Calculated properties

Task: estimate the DFT-PBE result for Ga5P2N2As in Cm.
Answer: density 4.956 g cm⁻³, mean nearest-neighbor separation 2.114 Å, length of lattice vector a 12.21 Å, lattice parameter b 3.657 Å, unit-cell edge length c 8.924 Å and lattice angle β of the conventional cell 120.2 deg

Task: estimate the PBE+D3(BJ) result for a two-dimensional crystal of SnPtS2Se2 in C2/m (number of layers: 3).
Answer: mean nearest-neighbor separation 2.483 Å, distance between the outermost atomic planes 14.63 Å and mean interlayer spacing ⟨d⟩ 5.737 Å

Task: estimate the PW91 result for Mg4SnPbP4 in I-42m.
Answer: near-Fermi-level density of states (DOS, window half-width ≈ 0.4 eV) 0.414 states/eV per atom

Task: estimate the DFT-PBE result for the (110) surface of Ba2S3 in I41md (8.6 Å film).
Answer: electron affinity χ 1.97 eV

Q: What does rev-vdW-DF2 give for Sb at the Se position (site 3 of 3) in Nb2Mo2S5Se3 in P3m1 (16.7% Sb-doped)?
A: The near-Fermi-level density of states (DOS, window half-width ≈ 0.4 eV) is 0.376 states/eV per atom.

Task: estimate the DFT-PBE result for K2NaLiTa4O12 in Amm2 (remark: doubtful: it includes the strain energy of another functional's geometry).
Answer: enthalpy of formation -2.79 eV/atom

Task: estimate the MACE-MPA-0 (machine-learned potential) result for SnSi3O8 in P2.
Answer: atomic volume 8.9 A^3/atom

Task: estimate the MACE-MPA-0 (machine-learned potential) result for Cd at the Li position in LiSrSbS3 in P2_1/c (substitution level 1/4).
Answer: substitution energy E_sub 1.36 eV

Task: estimate the revTPSS result for YScInN3 in I4mm.
Answer: harmonic average of the effective mass of holes over crystal directions 0.363 m0

Task: estimate the DFT-PBE result for the (0001) facet of Pt2Si3 in P6_3/mmc (6.0 Å thick film).
Answer: vacuum work function 4.20 eV

Q: What does r²SCAN+rVV10 give for Bi2BrI5 in Cm (remark: doubtful)?
A: The harmonic average of the effective mass of holes over crystal directions is 1.154 m0.

Task: estimate the DFT (LDA) result for SiGe2N4 in P2_1/m.
Answer: computed band gap 2.91 eV

Task: estimate the DFT-PBEsol result for a neutral Au-on-Cr antisite defect in CrAu7 in Fm-3m (in the chromium-rich limit, using a cell of 32 atoms).
Answer: E_form -0.73 eV

Q: What does DFT-PBE give for CaCo2As2 in I4/mmm?
A: The near-Fermi-level density of states (DOS, window half-width ≈ 0.2 eV) is 0.554 states/eV per atom, the spin polarization ratio near the Fermi energy is 22.51 % and the maximum local spin moment is 0.649 μ_B.
When it is measured, the ordered moment is 0.37 μB (for Co, 10 K, saturation magnetisation).

Task: estimate the revPBE result for the (10-10) surface of TaN in P-62m (16.3 Å film).
Answer: vacuum work function 4.28 eV
In experiments on TaN (phase not stated), the work function is 4.3 eV (film, approximate, gate metal).

Q: What does PET-OMat-S (machine-learned potential) give for the (001) surface of RuPd2NiGe2 in P-4m2 (19.5 Å film)?
A: The E_surf is 1.07 J m-2.